Computed values

WC gives Zn5NiO6 in C2/m (shear strain of +1.5% between the [100] and [010] directions) a magnetization M of 0.17 Bohr magnetons per atom. rVV10 gives C2INO in P-1 (under an applied pressure of 4 GPa) (remark: without LO-TO splitting) a highest-frequency Γ mode without LO–TO splitting of 2184 cm^-1. HSE06 hybrid DFT gives ZrTiSi in I4/mmm (+2.4% (001) biaxial strain) a volume of 18.0 Å³/atom. HSE06 hybrid DFT predicts that SrPtSi3 in I4mm (under an applied pressure of 5 GPa) has a calculated bandgap of 0.00 eV. r2SCAN meta-GGA predicts that Sr2CuS3 in Immm has a volume of 23.6 Å³/atom. r2SCAN meta-GGA predicts that Pt in I4/mmm has a bulk resistivity at room temperature of 5.0 micro-ohm cm. When Pt (Fm-3m) is measured, the resistivity is 10 μΩ cm (293 K). HSE06 hybrid DFT predicts that CdMn2TiO6 in R3 (constrained to the CdMn2SnO6 lattice) has a highest spin moment of any atom of 4.393 Bohr magnetons. DFT (PBEsol) gives V2Co3Al in P4/mmm an a of 2.850 Å, a unit-cell edge length c of 8.572 Å, a mass per unit volume of 7.289 g/cm^3, an average nearest-neighbor distance ⟨d_NN⟩ of 2.450 Å and an average distance from Co to its 14 nearest neighbors of 2.634 Å. optB88-vdW gives Li2CaMgBrCl5 in P1 a formation enthalpy of -2.22 eV atom⁻¹. HSE06 hybrid DFT predicts that K2Li2SnSe4 in C2/m has a frequency of the lowest Γ-point optical mode (negative values denote imaginary frequencies) of 65.95 cm^-1. r2SCAN meta-GGA predicts that CuInSn in P6_3mc has a bulk resistivity at room temperature of 13.4 micro-ohm cm. MACE-MPA-0 (machine-learned potential) predicts that Al3BN2Sb2 in P3m1 (remark: doubtful: the cell is unstable against strain in DFT) has a second-order elastic constant C11 of 117.5 GPa, a second-order elastic constant C12 of 51.36 GPa, a second-order elastic constant C13 of 9.04 GPa, a second-order elastic constant C33 of 89.78 GPa and a second-order elastic constant C44 of -27.55 GPa. PET-OMat-S+D3(BJ) (machine-learned potential) gives Cs2K2Mg4Sb3As in I4mm an aggregate shear-wave velocity V_S of 1.804 km s⁻¹ and a θ_D^el of 187.8 K. optB88-vdW predicts that WSTe in R3m (-1.5% biaxial strain parallel to (0001), zero out-of-plane strain) has a calculated minimum direct energy gap of 1.423 eV. DFT (PBEsol) predicts that TaV2W2Mo in Amm2 has a N(E) within ~0.2 eV of E_F of 0.830 states/eV per atom, a shear modulus (VRH average) of 87.55 GPa, a polycrystalline Young's modulus (Hill) of 235.3 GPa, an intraband plasma frequency ω_p (isotropic average) of 6.720 eV, a direction-averaged resistivity scaling figure of merit (ρ_0λ) of 6.627 10⁻¹⁶ Ω m² and a Poisson's ratio ν_H in the Hill approximation of 0.344. HSE06 hybrid DFT gives BeZn4S5 in I-4m2 (+1.2% biaxial strain in the (001) plane) a volume of 19.0 Å³/atom. AM05 predicts that body-centered cubic V (uniaxial strain ε = +0.75% along [111]) has an average electron speed at the Fermi level of 4.051 10⁵ m/s, an intraband plasma frequency ω_p (isotropic average) of 8.414 eV, a basal-plane Drude plasma energy ħω_p of 8.405 eV, an unscreened plasma frequency along c of 8.431 eV, a direction-averaged resistivity scaling figure of merit (ρ_0λ) of 3.370 10⁻¹⁶ Ω m² and a ρλ figure of merit for basal-plane transport of 3.383 10⁻¹⁶ Ω m². Measurements on unstrained V (Im-3m) find a plasma energy of 5.16 eV (Drude fit by eye to infrared optical constants), a plasma energy of 5.2 eV and a plasma energy of 5.29 eV (from infrared Drude fit, optical). BEEF-vdW gives CsAuS2 in P4/mbm a shear modulus (VRH average) of 10.65 GPa, a polycrystalline Young's modulus (Hill) of 27.24 GPa, a second-order elastic constant C11 of 27.40 GPa, a second-order elastic constant C12 of 12.03 GPa and a second-order elastic constant C13 of 7.89 GPa. GLLB-SC predicts that CsRbTe2 in Pmc2_1 (-1% (001) biaxial strain) has a calculated bandgap of 2.03 eV. PET-OMAD-S (machine-learned potential) gives TaWVC3 in R3 a bulk modulus of 304 GPa. r²SCAN+SOC predicts that Ag2CdGeTe3Se in Cm (remark: doubtful: it includes the strain energy of another functional's geometry) has a formation enthalpy of -0.24 eV atom⁻¹. PET-MAD-S 1.6 (machine-learned potential) predicts that Ag2HgSiSe4 in I-42m has a volume of 25.9 Å³/atom. r²SCANh gives KLi2BP2 in I4/mmm a volume of 20.4 Å³/atom. DFT (PBEsol) predicts that half-Heusler TiNiSn in F-43m has a calculated bandgap of 0.44 eV. r2SCAN meta-GGA predicts that BaLa2SnO6 in R3 (uniaxial strain ε = +3% along [0001]) has a volume of 17.2 Å³/atom. DD-PBE0 gives CsKLi2Sn2S4 in Cm a calculated bandgap of 2.44 eV. PET-MAD-S 1.6 (machine-learned potential) predicts that CaHe2SnF6 in Fm-3m has a longitudinal sound velocity v_l (polycrystalline) of 5.236 km s⁻¹, an aggregate shear-wave velocity V_S of 2.661 km s⁻¹ and a θ_D^el of 358.0 K. r2SCAN meta-GGA gives Sr6SiGeO2 in Imm2 (under an applied pressure of 2 GPa) a volume of 24.7 Å³/atom. DFT (PBEsol) gives RbNaS in P4/nmm (uniaxial strain ε = +0.5% along [001]) a calculated bandgap of 2.34 eV. HISS gives Ba2SrLa3Ca6 in I4mm (-1.5% (110) biaxial strain) a calculated bandgap of 0.00 eV. PET-OMAD-S (machine-learned potential) gives Sc3SnC in Pm-3m a Poisson's ratio ν_H in the Hill approximation of 0.183, a longitudinal sound velocity v_l (polycrystalline) of 6.600 km s⁻¹, an aggregate shear-wave velocity V_S of 4.111 km s⁻¹ and a θ_D^el of 514.9 K. PET-MAD-S 1.6+D3(BJ) (machine-learned potential) gives SrThBr6 in C2/m (remark: without LO-TO splitting) a highest-frequency Γ mode without LO–TO splitting of 189 cm^-1.